{"compound": "21R-SiC", "experiment": "band gap 2.86 eV (21R, 4.2 K, indirect, exciton gap (exciton binding energy not added))", "method": "DD-PBE0", "computed widest gap in the density of states around E_F [eV]": 2.820, "computed electronic gap between occupied and empty levels [eV]": 2.820}
{"compound": "TiSi4C5", "space_group": "Imm2", "method": "GW (G0W0@r2SCAN)", "computed widest gap in the density of states around E_F [eV]": 1.913, "computed electronic gap between occupied and empty levels [eV]": 1.913}
{"compound": "ZrSSe", "space_group": "P3m1", "experiment": "ZrSSe (P-3m1): band gap 1.46 eV (single crystal, n-type, approximate)", "method": "RS-DDH", "computed widest gap in the density of states around E_F [eV]": 0.822, "computed electronic gap between occupied and empty levels [eV]": 0.822}
{"compound": "CN", "space_group": "Pnnm", "method": "evGW0@r2SCAN", "computed widest gap in the density of states around E_F [eV]": 5.947, "computed electronic gap between occupied and empty levels [eV]": 5.947}
{"compound": "Ga2SiO5", "space_group": "Cmcm", "system": "Ni replacing Ga, doped with 25% nickel", "method": "evGW0@r2SCAN", "remark": "doubtful", "computed widest gap in the density of states around E_F [eV]": 2.111}
{"compound": "Al2MnWO8", "space_group": "Cmmm", "method": "hybrid DFT (HSE06)", "computed widest gap in the density of states around E_F [eV]": 1.915, "computed electronic gap between occupied and empty levels [eV]": 1.915, "maximum site-projected spin moment [μ_B]": 2.921}
{"compound": "KLa2TaO6", "space_group": "R3", "system": "neutral Ta on the La site (site 2 of 2), 30-atom supercell", "method": "DFT (r2SCAN)", "remark": "doubtful: the moment doesn't fit the electron count, so bands are partly filled on this k-mesh", "computed widest gap in the density of states around E_F [eV]": 2.874, "computed electronic gap between occupied and empty levels [eV]": 0.000}
{"compound": "YBr3", "system": "freestanding sheet", "method": "DFT (r2SCAN)", "computed widest gap in the density of states around E_F [eV]": 4.668, "computed electronic gap between occupied and empty levels [eV]": 4.668}
{"compound": "GeGa2O4", "space_group": "Ama2", "system": "Cd replacing Ga, sublattice concentration 1/12", "method": "hybrid DFT (HSE06)", "computed widest gap in the density of states around E_F [eV]": 2.076, "computed electronic gap between occupied and empty levels [eV]": 1.966, "M_tot per cell [μ_B]": 1, "maximum site-projected spin moment [μ_B]": 0.184}
{"compound": "ordered ZnS0.375Se0.5Te0.125", "space_group": "Pm", "system": "neutral interstitial Se, 32-atom supercell", "method": "hybrid DFT (HSE06)", "computed widest gap in the density of states around E_F [eV]": 1.941, "computed electronic gap between occupied and empty levels [eV]": 1.941}
{"compound": "Zn2SiO4-V", "system": "S replacing O (site 1 of 4), sublattice concentration 1/16", "experiment": "undoped Zn2SiO4 (willemite, R-3): band gap 5.4 eV", "method": "DFT (r2SCAN)", "computed widest gap in the density of states around E_F [eV]": 2.609, "computed electronic gap between occupied and empty levels [eV]": 2.609}
{"compound": "Ca2VO3", "space_group": "C2/m", "method": "hybrid DFT (HSE06)", "computed widest gap in the density of states around E_F [eV]": 2.829, "computed electronic gap between occupied and empty levels [eV]": 2.829, "maximum site-projected spin moment [μ_B]": 2.378}
{"compound": "Li3BiO4", "space_group": "P2/c", "system": "F replacing O (6-fold site), doped with 12.5% fluorine", "method": "hybrid DFT (HSE06)", "computed widest gap in the density of states around E_F [eV]": 1.685, "computed electronic gap between occupied and empty levels [eV]": 0.721, "M_tot per cell [μ_B]": 0.996, "maximum site-projected spin moment [μ_B]": 0.239}
{"compound": "Pb2SnSe2Te", "space_group": "P-3m1", "method": "DD-RSH-CAM", "computed widest gap in the density of states around E_F [eV]": 0.286, "computed electronic gap between occupied and empty levels [eV]": 0.286}
{"compound": "Sr3V2O8", "space_group": "R-3m", "system": "Rb replacing Sr (6-fold site), sublattice concentration 1/12", "experiment": "undoped Sr3V2O8 (R-3m): band gap 3.45 eV (powder, 295 K, UV-visible diffuse reflectance)", "method": "DFT (LDA)", "remark": "doubtful: the moment doesn't fit the electron count, so bands are partly filled on this k-mesh", "computed widest gap in the density of states around E_F [eV]": 3.558, "computed electronic gap between occupied and empty levels [eV]": 0.000}
{"compound": "K2NaCrF6", "space_group": "Fm-3m", "system": "neutral interstitial F, 30-atom supercell", "method": "hybrid DFT (HSE06)", "remark": "doubtful", "computed widest gap in the density of states around E_F [eV]": 3.211}